Computed values

Zr$_{4}$Al$_{3}$C$_{6}$ in P6$_{3}$/mmc, hexagonal, +3% axial strain in the [0001] direction / MACE-MPA-0 (machine-learned potential) / mean atomic volume: 12.7 Å3/atom
Pb2Pd3Ge in R-3m / DFT-PBE / formation enthalpy: -0.26 eV per atom
BaSrZr2O6 in Imm2 / HSE06@PBE / theoretical E$_{g}$: 5.31 eV
Ga$_{5}$AlAs$_{6}$ in C222, orthorhombic / DFT-PBE / formation enthalpy: -0.37 eV per atom
BiSbAs2O8 in Pm / DFT-r2SCAN (remark: doubtful: it includes the strain energy of another functional's geometry) / formation enthalpy: -1.37 eV per atom
InGa$_{3}$Al$_{2}$N$_{6}$ in Cm, monoclinic, (001)-plane biaxial strain: +2% / HSE06@PBE / theoretical lowest direct band-gap energy E$_{dir}$: 2.760 eV
Li$_{2}$Mn$_{3}$GaO$_{6}$ in C2, monoclinic / DFT-r2SCAN / highest spin moment of any atom: 4.480 μB
LiCu$_{2}$CoF$_{7}$ in C2/c, monoclinic / DFT-r2SCAN / highest spin moment of any atom: 2.850 μB
Cr$_{3}$Fe$_{3}$Ge$_{2}$ in P$\bar{6}$m2, hexagonal / MACE-MPA-0 (machine-learned potential) / K$_{0}$: 147 GPa
ScTaO$_{4}$ in Cmmm, orthorhombic / GW (G0W0 from PBEsol) / theoretical E$_{g}$: 4.06 eV
Hg$_{2}$Zn$_{5}$S$_{6}$Se in R3m, rhombohedral, (0001)-plane biaxial strain: -0.75% / Stillinger-Weber (force field) / mean atomic volume: 21.4 Å3/atom
MoReSn$_{2}$S$_{8}$ in P3m1, trigonal / DFT-PBE (remark: doubtful: it includes the strain energy of another functional's geometry) / formation enthalpy: -0.21 eV per atom
tetragonal PdS / HSE03 / theoretical E$_{g}$: 0.66 eV [measured: band gap = 1.6 eV]
2H-SnS$_{2}$ in P$\bar{3}$m1, trigonal, +2% axial strain in the [1$\bar{1}$00] direction / PBE+D3(BJ) / minimum optical phonon frequency ω$_{min}$ at the Γ point (imaginary modes negative): 190.0 1/cm
zinc-blende MnN in F-43m / DFT-PBE (remark: doubtful: it includes the strain energy of another functional's geometry) / formation enthalpy: -0.32 eV per atom
NiCu$_{2}$ in I4/mmm, tetragonal / DFT-PBEsol / crystal density: 9.434 g/cm3 / ⟨d$_{NN}$⟩: 2.475 Å / lattice parameter a: 2.488 Å / c: 10.57 Å / average distance from the Ni site to its 12 nearest neighbors: 2.479 Å
Hf$_{2}$TiSe$_{3}$Te$_{3}$, atomically thin sheet, under an in-plane biaxial strain of +1.5% / DFT-PBEsol / vacuum work function: 4.99 eV
RhCo in R$\bar{3}$m, rhombohedral / DFT-PBEsol / magnetization M: 1.04 μB/atom
sinoite (Si$_{2}$N$_{2}$O) / DFT-PBE / formation enthalpy: -1.69 eV per atom [measured: formation enthalpy = -925 kJ/mol (sinoite, 298.15 K)]
MoS$_{2}$, atomically thin sheet, uniaxial Δa/a$_{0}$ = +1%, with a the shortest lattice vector / DFT (LDA) / E$_{vac}$ − E$_{CBM}$: 4.22 eV
Sc2LuAlO6 in P-6m2, +1.5% uniaxial strain along [0001] / PET-OMat-S (machine-learned potential) / E$_{strained}$ − E$_{unstrained}$: 1.684 meV per atom / uniaxial tensile stress (negative in compression): 2.948 GPa
BeZnSe2 in I-42d / DFT-PBE / formation enthalpy: -0.74 eV per atom
ordered Ga$_{0.25}$Al$_{0.75}$N in Pm, monoclinic, -1% axial strain in the [100] direction / PBE0@PBE / theoretical lowest direct band-gap energy E$_{dir}$: 5.374 eV [measured: Ga0.25Al0.75N (alloy, wurtzite, P63mc): band gap = 5.25 eV (film, 300 K, deep-UV photoluminescence)]
MnSe in I$\bar{4}$m2, tetragonal, (110)-plane biaxial strain: +1% / DFT-HSE06 / highest spin moment of any atom: 4.331 μB